[r2SCAN+D3(BJ)] scandium(III) selenide in P-3m1, no. 164, freestanding sheet, number of layers: 3: cleavage energy = 0.30 J/m2
[HSE] KBiTe2(10-10) surface in R-3m, no. 166, 6.5-Å-thick slab (remark: doubtful: it includes the strain energy of another functional's geometry): surface energy = 0.49 J/m2
[HSE] α-PbO2-type tin dioxide in Pbcn, no. 60: theoretical smallest direct gap = 3.217 eV; vs experiment: SnO2 (Pbcn): band gap 3.74 eV (film, optical transmission)
[r²SCAN] Ti10PtSb5 in I422, no. 97: lattice constant a = 10.48 Å, lattice constant c = 5.289 Å
[rVV10] SnGeSSe3 in Cm: bulk modulus = 36 GPa
[HSE] Co2NiAg(100) surface in I4/mmm, no. 139, 3.6-Å-thick slab: density of states within about 0.2 eV of the Fermi level = 0.151 states/eV per atom, spin polarisation near the Fermi level = 82.82 %, largest spin moment on one atom = 2.251 μB
[EV93] MnBiVO5 in P-1, Mo substituting for V, 1 in 4: net spin moment of the cell = 0.998 μB, largest spin moment on one atom = 4.451 μB
[HISS] Pb5S3Te2 in R-3m, no. 166 (remark: doubtful): mean electron mass = 0.18 m_e
[optPBE-vdW] Ba2Zn in I4/mcm, no. 140 (remark: doubtful: it includes the strain energy of another functional's geometry): energy of formation = -0.15 eV/atom
[HSEsol+SOC] LaAsP in P21/c, (001) surface, 10.1 Å film: ionization energy = 3.60 eV
[AM05] Ti6C3O2 in C2/m, (110) surface, 13.0 Å film (remark: doubtful: it includes the strain energy of another functional's geometry): surface energy = 2.99 J/m2
[MACE-MPA-0 (machine-learned potential)] Ti3Sn in Pm-3m, Mo substituting for Sn, 1 in 8: substitution energy = 1.46 eV
[MS0] NbMoCoAl9 in P312, no. 149, neutral aluminum monovacancy (site 3 of 4), 36-atom simulation cell: density of states within about 0.4 eV of the Fermi level = 0.461 states/eV per atom, spin polarisation near the Fermi level = 2.65 %, net spin moment of the cell = 4.659 μB, largest spin moment on one atom = 1.514 μB
[PET-OMat-S (machine-learned potential)] Sc6Sb3AsSe2 in C2/m, no. 12: energy of formation = -1.23 eV/atom
[HSE] AuCu2SiS4 in I-42m, no. 121, neutral gold monovacancy, pure-element reservoirs, 32-atom supercell (remark: doubtful: it includes the strain energy of another functional's geometry): defect formation energy = 0.75 eV
[r²SCAN] VPd(100) surface in Pnma, no. 62, 9.2-Å-thick slab: mean distance to the nearest neighbour = 2.629 Å, distance between the film's outermost nuclei = 7.824 Å, shortest distance between two atoms = 2.624 Å